Computed values

When monoclinic Ni8OSe15 in Cm, #8 is calculated with r2SCAN meta-GGA, the atomic volume is 18.2 Å3/atom.
We ran DFT (PBEsol) on cubic NiMgLa4(100) in F-43m, #216 (treated as non-magnetic) and found that its surface energy is 0.92 J/m².
We ran r2SCAN meta-GGA on the (101) surface of RuSi in Pnma and found that its workfunction is 5.03 eV.
We ran r2SCAN meta-GGA on CrB-type CaSi in Cmcm and found that its atomic volume is 23.6 Å3/atom. As measured, it has a volume of 24.22 Å³/atom (diffraction).
We ran DFT (PBEsol) on cubic USi3 (uranium trisilicide) in Pm-3m, #221 and found that its K0 is 146 GPa.
When trigonal Bi2BaO6 in P-31m, #162 is calculated with HSE06 hybrid DFT, the theoretical bandgap is 2.82 eV. Experiment gives Bi2BaO6 (P-31m) an optical gap of 1.93 eV (diffuse reflectance).
When the (001) surface of CoNi3Ge4 in Pm is calculated with RPBE, the ΔE_H (RPBE) is -0.07 eV.
We ran r2SCAN meta-GGA on Cu27Se16 in Pmm2 and found that its crystallographic density Dx is 6.81 g cm⁻³, its energy relative to competing phases is 25 meV/atom, its E_coh per atom is 3.54 eV atom⁻¹ and its Fermi-level density of states is 0.63 per eV per atom.